Crystal & Space group & Method & Volume per atom [Å³/atom] & experimental value \\
\hline
Y3RhNi & P21/m & PBEsol & 22.2 & - \\
MoSSe & Pnnm & rev-vdW-DF2 & 19.2 & - \\
Rh2O3(II)-type diiron trioxide & - & MACE-MPA-0 (machine-learned potential) & 10.5 & Fe2O3 (R-3c): volume = 10.06 Å³/atom (diffraction) \\
orthorhombic AgAuSr & Pnma, orthorhombic & r2SCAN & 24.9 & - \\
rhombohedral AuLaO & R-3m, rhombohedral & r²SCAN+D3(BJ)-ATM & 21.0 & - \\
LiGaSi & F-43m & LDA & 15.8 & volume = 18.83 Å³/atom (diffraction) \\
rhombohedral lead metastannate & R-3c, rhombohedral & r2SCAN & 13.5 & PbSnO3 (Fd-3m): volume = 15.39 Å³/atom (diffraction) \\
cubic LiPtSn & F-43m, cubic & HSE12s & 19.4 & - \\